Calculated properties

Sr₂PbO₃ [Immm, #71] by PBEsol => elastic Debye temperature 316.3 K
ordered Mg₀.₅Zn₀.₅O [R-3m, #166] by PBEsol => elastic Debye temperature 631.1 K
hexagonal close-packed Os by PBEsol => elastic Debye temperature 482.9 K; vs experiment: Debye temperature 500 K (compiled low-temperature limit)
ScB₂ [P6/mmm, #191], lattice fixed to that of YB₂ by LDA => elastic Debye temperature 919.3 K; vs experiment: unstrained ScB2 (P6/mmm): Debye temperature 550 K (calorimetric, low temperature, acoustic modes only convention, low-temperature heat capacity)
Ti2CO [R-3m] by r2SCAN => elastic Debye temperature 816.7 K
ScInGaN₃ [P3m1, #156], under biaxial strain of +0.75% in the (0001) plane by PBEsol => elastic Debye temperature 570.5 K
AlB2-type VB₂ [P6/mmm, #191] by PBEsol => elastic Debye temperature 1168 K; vs experiment: Debye temperature 693 K (calorimetric, low temperature, acoustic modes only convention, low-temperature heat capacity)
GaBP₂ [P-4m2, #115], under biaxial strain of -1.5% in the (001) plane by PBEsol => elastic Debye temperature 614.9 K